With PBEsol, we obtain for marcasite-type As2Ru in Pnnm, No. 58 a volume of 16.6 Å³ per atom. Experiment gives it a volume of 16.61 Å³/atom (diffraction).

With PET-OMAD-S (machine-learned potential), we obtain for α-AlH3 (at a pressure of 10 GPa) a volume of 6.7 Å³ per atom. In experiments on AlH3 (Pnnm) at ambient pressure, the volume is 9.52 Å³/atom (293 K, diffraction).

With SCAN, we obtain for GeHfNi in F-43m, No. 216 a volume of 16.1 Å³ per atom.

Calculations on B2 AuMg with PBE yield a volume of 18.0 Å³ per atom. In experiments on AuMg (Pm-3m), the volume is 17.48 Å³/atom (diffraction).

With LDA, we obtain for NaYS2 in R-3m (at 1 GPa) a volume of 20.8 Å³ per atom. Measurements on NaYS2 (R-3m) at ambient pressure find a volume of 22.49 Å³/atom (302 K, diffraction).

With MACE-MPA-0 (machine-learned potential), we obtain for hcp Cd in P63/mmc a volume of 23.0 Å³ per atom. When Cd (P63/mmc) is measured, the volume is 21.59 Å³/atom (diffraction).

With PET-OMat-S (machine-learned potential), we obtain for B3 MgTe a volume of 34.6 Å³ per atom. Experiment gives MgTe (P63mc) a volume of 32.42 Å³/atom (diffraction).

Calculations on galena (PbS) in Fm-3m (-1.5% biaxial strain in the (111) plane) with WC yield a volume of 25.8 Å³ per atom. Measurements on unstrained PbS (Fm-3m) find a volume of 25.86 Å³/atom (120 K, diffraction).

Calculations on CaC2-type BaO2 with PBEsol yield a volume of 16.3 Å³ per atom. As measured, BaO2 (I4/mmm) has a volume of 16.33 Å³/atom (diffraction).

Calculations on cubic H2Ti (+2% (001) biaxial strain) with PBEsol yield a volume of 6.9 Å³ per atom. As measured, unstrained H2Ti (Fm-3m) has a volume of 7.25 Å³/atom (diffraction).

With MACE-MPA-0 (machine-learned potential), we obtain for C4HfNb2Ta in P4/mmm, No. 123 a volume of 11.6 Å³ per atom.

Calculations on w-AlN with WC yield a volume of 10.5 Å³ per atom. In the lab, it shows a volume of 10.43 Å³/atom (diffraction).

Calculations on white tin (Sn) (+4.5% (001) biaxial strain) with PBEsol yield a volume of 28.6 Å³ per atom. Measurements on unstrained Sn (I41/amd) find a volume of 27.05 Å³/atom (diffraction).

With PBE, we obtain for TiRuPtSi2 in I-4m2 a volume of 15.4 Å³ per atom.

Calculations on La3NSc in Pm-3m, No. 221 with PET-MAD-S 1.6 (machine-learned potential) yield a volume of 27.1 Å³ per atom.

With PET-MAD-S 1.6+D3(BJ) (machine-learned potential), we obtain for CdI2 in R-3m a volume of 35.6 Å³ per atom. Measurements on CdI2 (P3m1) find a volume of 35.47 Å³/atom (diffraction).